Calculated properties

crystal & space group & system & theory & result & expt. \\
\hline
Pb2ZrTiO6 & P4/mmm & - & r2SCAN+rVV10 & elastic constant C33 326.6 GPa; elastic constant C44 85.06 GPa & - \\
orthorhombic Zn2CdTe3 & Cmc2_1 & - & HSE06@PBE & computed band gap 1.83 eV & - \\
monoclinic ordered Sn0.5Si0.5O2 & P2 & +0.8% biaxial strain in the (100) plane & rigid-ion Morse (force field) & volume 14.9 Å³/atom & - \\
trigonal HgSbSe2 & P3m1 & - & SevenNet-0 (machine-learned potential) & volume 32.9 Å³/atom & - \\
PtPb4 & P4/nbm & -0.75% biaxial strain in the (100) plane & PBEsol & volume 26.3 Å³/atom & unstrained PtPb4 (P4/nbm): volume = 26.55 Å³/atom (diffraction) \\
CdZnS2 & P3m1 & -2.4% uniaxial strain along [0001] & LDA & volume 21.4 Å³/atom & - \\
LaCo12B6 & R-3m & - & PBE & largest spin moment on one atom 0.890 μB & ordered moment = 0.55 μB (for Co, 2 K, 18g site, conical structure, neutron diffraction) \\
tetragonal La2RuAlO6 & P4/mmm & - & PBEsol & density of states within about 0.2 eV of the Fermi level 0.358 states/eV per atom & - \\